Formula; Space group; System; Functional; Remark; Result; experiment
Ba3NiO4; R-3c, rhombohedral; +2.4% uniaxial strain along [11-20], other dimensions held; DFT (PBEsol); without LO-TO splitting; highest optical phonon frequency at Γ 590 cm^-1; -
CSi6Sn3; Imm2, orthorhombic; +3% biaxial strain in the (001) plane; rev-vdW-DF2; -; volume 23.1 Å^3/atom; -
ordered Ge0.5Si2.5C; Pmm2, orthorhombic; +2.4% uniaxial strain along [100]; GFN1-xTB (tight binding); -; volume 16.3 Å^3/atom; -
Cl3P; P63, hexagonal; -; PET-MAD-S 1.6+D3(BJ) (machine-learned potential); -; "elastic stiffness constant C44 5.44 GPa; Voigt-Reuss-Hill Poisson ratio ν_VRH 0.282"; -
ordered TaTe1.25Se0.75; Cm, monoclinic; -; r2SCAN meta-GGA; doubtful: it includes the strain energy of another functional's geometry; E_mix (ref. TaSe2 and TaTe2, both P-3m1) 8.047 meV atom⁻¹; -
HfPt2Sc2; P-3m1, trigonal; -; DFT (PBEsol); -; "elastic stiffness constant C33 175.5 GPa; elastic stiffness constant C44 52.49 GPa; isotropically averaged Drude plasma energy 3.394 eV; in-plane Drude plasma frequency 3.645 eV; intraband plasma frequency ω_p (E ∥ c) 2.827 eV; product of resistivity and electron mean free path, averaged over directions 16.81 10⁻¹⁶ Ω m²"; -
Zn4HgTe5; R3m; -; MACE-MPA-0 (machine-learned potential); -; "elastic stiffness constant C44 16.23 GPa; Voigt-Reuss-Hill Poisson ratio ν_VRH 0.311; longitudinal wave velocity of the polycrystalline aggregate 3.392 km s⁻¹; polycrystalline transverse sound velocity 1.776 km s⁻¹; Debye temperature (elastic) 187.9 K"; -
F6LiV; C2/m, monoclinic; +2.4% uniaxial strain along [001]; DFT (PBEsol); -; elastic strain energy 0.481 meV atom⁻¹; -
MoPd4; I4/m, tetragonal; +3% biaxial strain in the (001) plane; MEAM (force field); -; "elastic strain energy 11.71 meV atom⁻¹; average in-plane stress (tensile positive) 3.872 GPa"; -
B2PbSSe3; C2, monoclinic; -; WC; -; volume 20.8 Å^3/atom; -
ScS; P-6m2; -; HSE06 hybrid DFT; -; theoretical E_gap 0.00 eV; ScS (Fm-3m): band gap 0 eV (a metal, no gap)
AlNiTa4; I422, tetragonal; -; EAM (force field); -; "elastic stiffness constant C44 47.35 GPa; Voigt-Reuss-Hill Poisson ratio ν_VRH 0.356; longitudinal wave velocity of the polycrystalline aggregate 4.005 km s⁻¹; polycrystalline transverse sound velocity 1.895 km s⁻¹; Debye temperature (elastic) 248.3 K"; -
CoGe2; C2/m, monoclinic; -; PET-OMat-S (machine-learned potential); -; energy difference ΔE with respect to the I4/mcm phase 4.11 meV atom⁻¹; -
In6N2P2SbAs; P1; -; vdW-DF3-opt2; -; electronic density of states near the Fermi level (within about 0.4 eV) 0.086 states/eV per atom; -
Ag2Al2Se3Te; C2; -3% biaxial strain in the (001) plane; r2SCAN meta-GGA; -; "elastic strain energy 9.796 meV atom⁻¹; average in-plane stress (tensile positive) -2.012 GPa"; -
CdF6Na3; R3, rhombohedral; -; DFT (PBEsol); -; "Hill-averaged shear modulus G_H 15.06 GPa; E_VRH 40.24 GPa; elastic stiffness constant C11 65.17 GPa; elastic stiffness constant C12 37.42 GPa; elastic stiffness constant C13 29.91 GPa; elastic stiffness constant C33 49.26 GPa"; -